Calculated properties

1. GeP [P-3m1]: HSE06 calculated minimum direct band gap 1.257 eV; vs expt.: GeP (C2/m): band gap = 0.9 eV
2. Zn2InNO2 [Cmc21]: HSE06 formation energy from the elements -0.97 eV/atom
3. NbTa2Mo [F-43m], on the lattice of NbW2Mo: r2SCAN resistivity ρ at 300 K 8.7 μΩ·cm
4. CoPt8 [I4/mmm], at 15 GPa: HSEsol average DOS within approximately ±0.2 eV of the Fermi level 0.598 states/eV per atom, spin polarisation near the Fermi level 3.70 %, maximum atom-resolved spin moment 2.447 μB
5. Y3Sc2InN6 [No. 123]: PBEsol lowest optical phonon frequency at Γ (imaginary shown as negative) -173.9 cm^-1
6. Ga2PN [No. 123], (001) plane strained biaxially by +2.4%, remaining dimensions unchanged: HSE06 average DOS within approximately ±0.2 eV of the Fermi level 0.371 states/eV per atom, mean Fermi velocity ⟨v_F⟩ 5.318 10⁵ m/s, strain-induced change in total energy 14.96 meV/atom, direction-averaged in-plane stress σ_ip (positive for tension) 6.813 GPa
7. Sr2CaInO [P4/mmm]: PBEsol product of resistivity and electron mean free path along the c direction 15.80 10⁻¹⁶ Ω m², Poisson's ratio (Voigt–Reuss–Hill average) 0.224, longitudinal acoustic velocity (polycrystalline average) 4.371 km/s, polycrystalline transverse sound velocity 2.606 km/s, Debye temperature from elastic constants 291.0 K
8. AlRh2NiC [No. 123]: LDA (VWN) average DOS within approximately ±0.2 eV of the Fermi level 0.700 states/eV per atom
9. Au3Zn [No. 123]: PBEsol lowest optical phonon frequency at Γ (imaginary shown as negative) 65.05 cm^-1, ab-plane electron-phonon resistivity at 300 K 6.016 μΩ·cm, phonon-limited resistivity along the c axis at 300 K 6.566 μΩ·cm, EPC constant λ 0.359, conduction-electron mean free path at 300 K 14.98 nm
10. VGa [No. 63]: PBEsol (remark: without LO-TO splitting) maximum zone-center phonon frequency (no LO-TO splitting) 316 cm^-1
11. CsLiSeO4 [F-43m]: SevenNet-l3i5 (machine-learned potential) lowest optical phonon frequency at Γ (imaginary shown as negative) -84.80 cm^-1
12. ScTaO4 [No. 14]: LAK (remark: doubtful: it includes the strain energy of another functional's geometry) formation energy from the elements -3.55 eV/atom
13. InScO2 [No. 166]: HSE06 mean atomic volume 15.2 Å3/atom
14. 4H-Ag, +2.4% uniaxial deformation along [11-20], cell otherwise fixed: LDA average DOS within approximately ±0.2 eV of the Fermi level 0.270 states/eV per atom, mean Fermi velocity ⟨v_F⟩ 13.55 10⁵ m/s, strain-induced change in total energy 5.059 meV/atom, uniaxial stress σ (positive in tension) 4.148 GPa
15. SnSiGe5C [No. 6]: r2SCAN mean atomic volume 20.6 Å3/atom
16. In2Ga3Sb2As3 [No. 44]: PBEsol formation energy from the elements -0.16 eV/atom
17. Mg2AsH [No. 166]: HSE06 average DOS within approximately ±0.2 eV of the Fermi level 0.025 states/eV per atom
18. CsK3H4O4 [No. 1]: PBEsol mean atomic volume 14.5 Å3/atom
19. In2Al4N3As3 [No. 156], cell parameters taken from In2Al4N3P3: r2SCAN-L calculated E_gap 0.00 eV
20. HfAgGa [P-6m2], on the lattice of HfAgSi: rev-vdW-DF2 average DOS within approximately ±0.2 eV of the Fermi level 0.497 states/eV per atom, mean Fermi velocity ⟨v_F⟩ 4.956 10⁵ m/s
21. ZnIn2GeN4 [No. 6]: PBEsol formation energy from the elements -0.04 eV/atom
22. TaTi3V2Cu2 [No. 25]: PBEsol average DOS within approximately ±0.4 eV of the Fermi level 0.997 states/eV per atom, highest zone-center phonon frequency of the computed cell 351.2 cm^-1, energy of mixing ΔE_mix (reference states: Ti2VCu and Ta2VCu, both in space group P42/mmc) -17.02 meV/atom
23. CaCrF6 [R-3m], on the lattice of SrCrF6: PBEsol average DOS within approximately ±0.2 eV of the Fermi level 0.841 states/eV per atom, spin polarisation near the Fermi level 100 %, maximum atom-resolved spin moment 1.710 μB
24. AgCuIn2 [No. 38]: r2SCAN (remark: doubtful) mean Fermi velocity ⟨v_F⟩ 11.99 10⁵ m/s
25. LiO [No. 136], uniaxial strain ε = +1.6% along [100]: DD-RSH-CAM calculated E_gap 9.06 eV; vs expt.: unstrained LiO (P63/mmc): optical gap = 3.0 eV (powder, 295 K, UV/Vis diffuse reflectance)
26. RuNi [P4/nmm]: r2SCAN cell length a 2.614 Å, cell parameter along the c axis 7.073 Å, D_calc 10.98 g/cm³, mean nearest-neighbour distance 2.519 Å
27. CsBeBr2Cl [Cmc21]: PET-OMAD-S (machine-learned potential) formation energy from the elements -1.59 eV/atom
28. CaSc2AlO [No. 123]: AM05 mean atomic volume 18.0 Å3/atom
29. CuAg3Si2Se6 [No. 1]: HSE06 mean atomic volume 24.0 Å3/atom
30. Cu3VS3Se [R3m]: r2SCAN formation energy from the elements -0.70 eV/atom
31. Na4Zn [No. 139]: HSE06 formation energy from the elements 0.07 eV/atom
32. BaLaTe2 [No. 123]: LAK mean atomic volume 40.3 Å3/atom